Calculated properties

Co₄Ba₂O₇ (Imm2) / r2SCAN+U / energy of formation -1.70 eV/atom
Co2F7 (C2/c) / r2SCAN+U / density 3.47 g/cm³ / energy above competing phases 14 meV/atom
PdK₂As₂ (Cmcm) / HSEsol / energy of formation -0.62 eV/atom
Pd₆As₂Se₁₁ (P1) / r²SCAN / energy of formation -0.29 eV/atom
Ti₂FeKSe₄ (R3̄m) / r²SCAN / net moment 0.12 μB/atom
Ba₅P₂Br₄ (C2/m) / r²SCAN / calculated band gap 1.44 eV
In(OH)₃ (indium trihydroxide) (R3c) / r2SCAN+rVV10 / volume 9.1 Å³/atom
GeAsTe (R3m) / r2SCAN+D4 / net moment 0.00 μB/atom
layered Li2MnO3 (C2/m) / HSE06 / energy of formation -2.02 eV/atom; vs measured: formation enthalpy -1230 kJ/mol (powder, quoted experimental value)
SrCu4Sn2 (I4/mcm) / PBE / calculated band gap 0.00 eV
KH2AsO2 (Imm2) / HSE06 / net moment 0.00 μB/atom
AlYb₂Si₂ (Immm) / r²SCAN / calculated band gap 0.00 eV; vs measured: AlYb2Si2 (P4/mbm): band gap 0 eV (a metal, no gap)
SrNi4Ge3 (P4/mmm) / r²SCAN / shear modulus 38 GPa / Young's modulus 102 GPa
Zr₂CaBaO₆ (Pmc2₁) / r²SCAN / bulk modulus 152 GPa
TcK₂O₄ (I4/mmm) / r²SCAN / net moment 0.00 μB/atom
Heusler MnCo₂Si (Fm3̄m), pair: Co Mn / PET-OMATPES, in a cluster expansion on structures that the potential relaxed and DFT didn't (remark: or higher) / disordering temperature by a learned potential's cluster expansion 4000 K / temperature of full disorder by a learned potential's cluster expansion 4000 K